Calculated properties

compound; space group; theory; result; observed
Bi2HgF8; No. 12; DFT (r2SCAN); calculated least direct gap 3.86 eV; -
KLaGeSe4; P21; hybrid DFT (HSE06); calculated least direct gap 2.64 eV; -
NH4CdCl3-type rubidium tin iodide; -; hybrid DFT (HSE06); calculated least direct gap 2.68 eV; -
Cs3Ba6Ge2Cl7; No. 162; hybrid DFT (HSE06); calculated least direct gap 0.72 eV; -
AgMg2AlS4; Pmn21; HSEsol; "calculated least direct gap 3.81 eV; density 2.99 g/cm³; energy above competing phases 21 meV/atom"; -
Li3AsO4 (lithium arsenate); No. 121; DFT-PBE; calculated least direct gap 4.54 eV; -
BaSn3S4; No. 160; hybrid DFT (HSE06); calculated least direct gap 0.62 eV; -
CoFeVO4; No. 74; DFT (r2SCAN); calculated least direct gap 0.29 eV; -
K2NiF4-type Rb2MgF4; -; hybrid DFT (HSE06); "calculated least direct gap 8.59 eV; density 3.89 g/cm³; energy above competing phases -10 meV/atom"; -
Ba3As4O12Br2; No. 147; r2SCAN+rVV10; calculated least direct gap 3.88 eV; -
SrTiF5; No. 15; DFT (r2SCAN); calculated least direct gap 1.24 eV; -
beta-Li3PO4; Pmn21; hybrid DFT (HSE06); calculated least direct gap 8.13 eV; Li3PO4 (γ, Pnma): band gap = 8.0 eV (single crystal)
KFe2F7; No. 139; DFT-PBE; calculated least direct gap 1.42 eV; -
α-yttrium disilicate; -; hybrid DFT (HSE06); calculated least direct gap 6.68 eV; -
rhodochrosite (MnCO3); R-3c; r2SCAN+U; calculated least direct gap 4.54 eV; -
BiOF (bismuth oxyfluoride); No. 87; hybrid DFT (HSE06); "calculated least direct gap 4.74 eV; density 6.11 g/cm³; energy above competing phases 44 meV/atom"; "BiOF (P4/nmm): band gap = 3.93 eV (powder, diffuse reflectance); BiOF (zavaritskite, P4/nmm): density = 9 g/cm³ (synthetic)"
BaSiF6 (barium hexafluorosilicate); No. 166; DFT (r2SCAN); calculated least direct gap 8.79 eV; -
vacancy-ordered double perovskite cesium hexabromopalladate(IV); -; hybrid DFT (HSE06); calculated least direct gap 1.47 eV; -
RbMoReAs2; No. 38; hybrid DFT (HSE06); calculated least direct gap 0.67 eV; -
PbGe2O6; No. 162; hybrid DFT (HSE06); calculated least direct gap 1.74 eV; -
CrOsO4; No. 13; DFT (r2SCAN); calculated least direct gap 0.62 eV; -
Rb2CuInBr6; I4/m; hybrid DFT (HSE06); calculated least direct gap 0.94 eV; -
CsCoO2; P21; r2SCAN+U; calculated least direct gap 1.63 eV; -
RbK2ScF6; No. 225; hybrid DFT (HSE06); calculated least direct gap 8.02 eV; -
PaO2Cl; No. 63; r2SCAN+rVV10; calculated least direct gap 3.04 eV; -
monoclinic silicon arsenide; -; hybrid DFT (HSE06); calculated least direct gap 1.64 eV; band gap = 1.45 eV (powder, diffuse reflectance)
half-Heusler NbIrSn; -; hybrid DFT (HSE06); calculated least direct gap 1.80 eV; -
Sr2FeInO5; No. 46; hybrid DFT (HSE06); calculated least direct gap 3.28 eV; -
Au3SeCl; No. 160; hybrid DFT (HSE06); calculated least direct gap 2.77 eV; -
GeP2S; No. 31; hybrid DFT (HSE06); calculated least direct gap 1.36 eV; -
MoTcCl7; No. 12; r2SCAN+U+rVV10; calculated least direct gap 1.69 eV; -
Tl2ZnBr4; P21/m; hybrid DFT (HSE06); calculated least direct gap 4.27 eV; -